[r²SCAN+rVV10] Au4GeBi5 (space group #12): V/N = 25 Å³/atom
[DFT-r2SCAN] K2Ga4O7 (space group #162): V/N = 12 Å³/atom
[DFT-r2SCAN] Ba3In2Ge2 (space group #71): V/N = 35 Å³/atom
[DFT-r2SCAN] Ca3NiIn3Ge2 (space group P-62m): V/N = 22 Å³/atom
[r²SCAN+rVV10] C12H14N2OS (space group #2): V/N = 9 Å³/atom
[DFT-r2SCAN] La5Ni2In4 (space group Pbam): V/N = 27 Å³/atom
[r²SCAN+rVV10] C16H14CaN2O4 (space group C2/c): V/N = 10 Å³/atom
[DFT-r2SCAN] Cr2Rh9Ir (space group #123): V/N = 14 Å³/atom
[r²SCAN+rVV10] Y8Sn3Te4S (space group #166): V/N = 29 Å³/atom
[r²SCAN+U+rVV10] ordered Rb0.5Na0.5FeCl4 (space group #12): V/N = 29 Å³/atom
[DFT-r2SCAN] Li2S2 (space group #136): V/N = 19 Å³/atom
[DFT-r2SCAN] SrYNiSe3 (space group C2/m): V/N = 24 Å³/atom
[DFT-r2SCAN] Ca2ZnWN4 (space group #31): V/N = 15 Å³/atom
[DFT-r2SCAN] Ba2Pt4Sb3As (space group P-4m2): V/N = 24 Å³/atom
[DFT-r2SCAN] Fr2YbF6 (space group #189): V/N = 19 Å³/atom
[DFT-r2SCAN] TaNbMoFe (space group #216): V/N = 16 Å³/atom
[r²SCAN+rVV10] C8H8B2F4 (space group P21/c): V/N = 9 Å³/atom [lab value: volume = 10.03 Å³/atom (150 K, diffraction)]
[r²SCAN+rVV10] Sc2HI3 (space group #12): V/N = 29 Å³/atom
[DFT-r2SCAN] La2Ni8Sb (space group #38): V/N = 16 Å³/atom
[DFT-r2SCAN] NaSrZn2F8 (space group #82): V/N = 14 Å³/atom
[r²SCAN+rVV10] CIF3 (space group #64): V/N = 20 Å³/atom
[DFT-r2SCAN] Sc3HfIn (space group #11): V/N = 23 Å³/atom
[DFT-r2SCAN] SrZnS2 (space group Pnma): V/N = 24 Å³/atom
[DFT-r2SCAN] MgAu3Sn (space group Pmmn): V/N = 20 Å³/atom